DFT results

Within DFT-HSE06, triclinic Ca₃SrN₄H₂ (P1, #1) is found to have an energy of formation of -0.51 eV per atom.

Within DFT-HSE06, BaMnCoP2 (I-4m2) (remark: doubtful: the cells may be in different spin or electronic states, so their differences needn't come from the stated change) is found to have a volume of 17.6 Å³ per atom.

orthorhombic GaAlPBi (Pmm2, #25) was studied in DFT (LDA), where its shear modulus (Hill average) equals 31.70 GPa, its Young's modulus (Hill average) equals 81.44 GPa, its Poisson's ratio (Hill average) equals 0.285, its longitudinal speed of sound in a polycrystal equals 4.333 km/s, its transverse speed of sound in a polycrystal equals 2.377 km/s and its elastic Debye temperature equals 270.1 K.

Within SevenNet-l3i5 (machine-learned potential), monoclinic LiYCaS₃ (C2/m, #12) is found to have a volume of 21.4 Å³ per atom.

Within DFT-PBEsol, monoclinic Sc₄PAsBi₂ (P2/m, #10) is found to have a density of states within about 0.2 eV of the Fermi level of 0.384 states/eV per atom.

Within DFT (LDA), tetragonal AlAu₅Cd (P4/mmm, #123) (remark: doubtful: it includes the strain energy of another functional's geometry) is found to have an energy of formation of -0.20 eV per atom.

triclinic Cd₂Mg₂Se₂TeS (P1, #1) was studied in r2SCAN+D4, where its mean electronic relative permittivity equals 5.276 and its long-wavelength refractive index (mean over directions) equals 2.297.

delta′-NbN (P63/mmc) (+1% biaxial strain in the (11-20) plane) was studied in DFT-PBEsol (remark: without LO-TO splitting), where its top optical phonon equals 644 cm⁻¹.

Within DD-r2SCANH, layered perovskite TiSr₂O₄ (shear strain of +3.6% between the [110] and [001] directions) is found to have a theoretical smallest direct gap of 4.413 eV.

Within WC, Mg3HgO4 (P-43m) (remark: without LO-TO splitting) is found to have a top optical phonon of 509 cm⁻¹.

monoclinic Ac₄N₂Se₂O (Cm, #8) was studied in DFT-PBEsol, where its energy of formation equals -1.92 eV per atom.

γ′-Co₃Ti was studied in DFT-PBEsol, where its volume equals 11.2 Å³ per atom. As measured, Co3Ti (Pm-3m) has a volume of 11.80 Å³/atom (diffraction).

Within optPBE-vdW, orthorhombic CuAgZr₄ (Cmmm, #65) is found to have a density of states within about 0.2 eV of the Fermi level of 0.698 states/eV per atom.

Within DFT-PBEsol, tetragonal AgNaBeSiSe₄ (I4̄, #82) is found to have a volume of 22.5 Å³ per atom.

Within N12, tetragonal CoNb₂ (I4/mmm, #139) is found to have a volume of 15.2 Å³ per atom.

Within DFT-r2SCAN, monoclinic NiCuBa₂O₄ (C2/m, #12) is found to have a net moment of 0.12 μB per atom.